DFT results

NbAu3Zn2 [P4/mmm] / DFT-LDA / mean atomic volume 15.3 Å^3/atom
AlB4NAs4 [R3m], pressurized to 5 GPa / SevenNet-0 (machine-learned potential) / mean atomic volume 13.2 Å^3/atom
ordered Ta0.25Nb0.75P2 [P1], ε_biax = +2.4% in the (001) plane / GGA-PBEsol / mean atomic volume 16.1 Å^3/atom
WAlS4 [C2/m] / PET-MAD-S 1.6 (machine-learned potential) / mean atomic volume 18.9 Å^3/atom
RhCuSn3 [I4mm] / r²SCAN / mean atomic volume 20.1 Å^3/atom
CsMg4SbBi2 [P4/mmm] / MACE-MPA-0+D3(BJ) (machine-learned potential) / mean atomic volume 31.8 Å^3/atom
Cr2N [P42/mnm] / AM05 / mean atomic volume 9.5 Å^3/atom; vs expt.: Cr2N (P-31m): volume 9.97 Å³/atom (diffraction)
Fe3PtPd2Ni2 [Amm2], -1% biaxial strain in the (010) plane / PET-OMat-S (machine-learned potential) / mean atomic volume 13.0 Å^3/atom
LuScNb2Si2 [Ima2] / r²SCAN / mean atomic volume 19.1 Å^3/atom
TiPtAu7 [Imm2] / SG4 (remark: doubtful: it relaxed to a cell whose proportions differ from the given one's by over 8%) / mean atomic volume 16.5 Å^3/atom
C18H12ClN3O3 [P-1], pressurized to 2 GPa / HSE06+D3(BJ) (remark: doubtful: the cell isn't fully relaxed) / mean atomic volume 9.0 Å^3/atom; vs expt.: C18H12ClN3O3 (P-1) at ambient pressure: volume 10.51 Å³/atom (293 K, diffraction)
SbN9 [R-3] / DFT-LDA / mean atomic volume 12.9 Å^3/atom
Ba6Zn2HgIn3 [Immm] / GGA-PBEsol / mean atomic volume 34.7 Å^3/atom
ScHf2TiC4 [P2/m] / BEEF-vdW / mean atomic volume 12.0 Å^3/atom
SnPb4Se5 [R-3m], -1.2% uniaxial strain along [1-100] / PET-MAD-S 1.6 (machine-learned potential) / mean atomic volume 29.1 Å^3/atom
SnS [Pm-3m] / GGA-PBEsol / mean atomic volume 20.9 Å^3/atom; vs expt.: SnS (Pnma): volume 24.54 Å³/atom (diffraction)